Cs2BaTe2 (P-3m1), element: Ba by r²SCAN+rVV10, harmonic => frequency of the lowest optical phonon at the zone's centre by r2SCAN with dispersion forces (negative if imaginary) 48 cm⁻¹, highest phonon at Γ without the LO shift by r2SCAN 94 cm⁻¹, lowest phonon among the waves that double the cell (negative if imaginary) by r2SCAN 23 cm⁻¹, most imaginary phonon (negative, or 0 if there is none) by r2SCAN 0 cm⁻¹, top of the phonon spectrum by r2SCAN 123 cm⁻¹, mean phonon frequency by r2SCAN 67 cm⁻¹
NaCaYSe3 (Imm2) by r²SCAN+rVV10 => density 4.29 g/cm³, energy above competing phases 18 meV/atom, cohesive energy 4.72 eV/atom
YCoGa5 (P4/mmm) by r²SCAN => bulk modulus 96 GPa
Zr6TcSb2 (P-62m) by phonons alone in PBEsol, at 300 K => mean free path of electrons at 300 K 1.9 nm
Ba2LaN2Cl (P-3m1) by r²SCAN+rVV10 => formation energy -1.6 eV per atom
Ba2AuO3 (C2/m) by HSE06 => calculated band gap 2.6 eV
Sr2ZnMoO6 (I4/m) by r²SCAN => static dielectric constant 34
NaRhPbH6 (F-43m) by r²SCAN => density 5.58 g/cm³, energy above competing phases 33 meV/atom, cohesive energy 2.75 eV/atom
Cu4SI2 (P-3m1) by HSE06 => calculated least direct gap 1.18 eV
Ba4MgRh6Sb6 (Im-3m) by a learned potential, Reuss's bound at 300 K, on a structure that the potential relaxed and DFT didn't => Reuss bulk modulus at 300 K by a learned potential 71.3 GPa
La4Ac2B2N7 (C2/m) by LDA => formation energy -1.5 eV per atom
ordered K0.25Na0.75S (P-6m2) by r²SCAN => highest zone-centre line's slope with pressure 4.99 cm⁻¹ per GPa, highest zone-centre line's Grüneisen parameter 0.28, highest Raman-active line's slope with pressure 4.63 cm⁻¹ per GPa, least Grüneisen parameter of a zone-centre line above 50 cm⁻¹ 0.26, bulk modulus under hydrostatic pressure 26 GPa, highest vibration at Γ, without the longitudinal shift 462 cm⁻¹
CsSb2I5Cl2 (Fmm2) by r²SCAN+rVV10 => density 4.37 g/cm³, energy above competing phases 86 meV/atom, cohesive energy 2.43 eV/atom
Li3Co2Ge2 (R-3m), no spin by r²SCAN => formation energy -0.2 eV per atom
NaLiTa2O6 (P42/nmc) by r²SCAN => net magnetic moment 0.0 μB per atom
SrHf2N3 (P-3m1) by r²SCAN+rVV10 => least plasma energy over polarisations 4.23 eV, share of sunlight that a flat surface absorbs 47 %, plasmonic quality −ε1/ε2 at 633 nm 0.17, reflectance at 633 nm 26 %, contrast of the reflectance between polarisations at 633 nm 40 points
PbSnI4 (P2/m) by vdW-DF-cx => formation energy -0.6 eV per atom
benitoite-type BaTiSi3O9 by r²SCAN+rVV10 => density 3.69 g/cm³, energy above competing phases -19 meV/atom, cohesive energy 6.62 eV/atom [experimental value: density 3.6 g/cm³ (benitoite, from specific gravity)]
silver iodide (AgI) (P63/mmc) by r²SCAN+D4 => formation energy -0.2 eV per atom [experimental value: AgI (hexagonal, P63mc): formation enthalpy -62 kJ/mol (298 K)]
CsBa2LaO4 (Cmmm) by r²SCAN => electronic permittivity 3.87, lowest optical vibration 43 cm⁻¹, top vibration frequency 442 cm⁻¹
YBi2O4Cl (P4/mmm) by r²SCAN+rVV10 => formation energy -2.3 eV per atom
LiSnBr3 (R3c) by DD-r²SCANH with spin-orbit coupling => excess of the least direct gap over the band gap by DD-r2SCANH 0.03 eV
CsIr2As2 (I4/mmm) by r²SCAN => phonon-limited resistivity at 300 K along the best direction in r2SCAN 20.64 μΩ cm, ratio of the highest to the lowest resistivity by direction in r2SCAN 5.8, phonon-limited resistivity at 77 K by Ziman's formula in r2SCAN 5.10 μΩ cm, rise of the phonon-limited resistivity with temperature at 300 K in r2SCAN 0.36 % per K, Drude lifetime of the electrons at 300 K in r2SCAN 15.7 fs, plasma energy in r2SCAN 3.31 eV
Th4Si3Te2 (R-3m) by r²SCAN => density 8.50 g/cm³, energy above competing phases 2 meV/atom, cohesive energy 5.76 eV/atom, states at Fermi level 0.46 per eV per atom
Al2TeO6 (P42/mnm) by HSE06 => calculated band gap 4.3 eV
BaIr2As2 (I4/mmm) by r²SCAN+rVV10, from the Fermi surface => mean plasma frequency 4.20 eV
chlorine dioxide (ClO2) (P-1) by DD-r²SCANH => calculated band gap 1.2 eV
ScHTeS (Cmc21) by HSE06 with spin-orbit coupling => spin splitting at the conduction edge in HSE06 0.000 meV, band gap with spin-orbit coupling in HSE06 0.78 eV, share of the valence edge's spins on one axis in HSE06 100 %, spin splitting at the valence edge in HSE06 0.000 meV, Rashba coefficient of the valence edge in HSE06 0.06 eV Å, excess of the least direct gap over the band gap with spin-orbit coupling in HSE06 0.69 eV
LiHgB3O6 (P21/c) by HSE06 => calculated band gap 5.3 eV
Na3(SeO3)F (R3m) by r²SCAN => energy above competing phases -9 meV/atom
NbWO5Cl (Pm) by r²SCAN+rVV10 => formation energy -2.4 eV per atom
Na2Au (I4/mcm) by r²SCAN => volume 25 Å³ per atom [experimental value: volume 25.31 Å³/atom (diffraction)]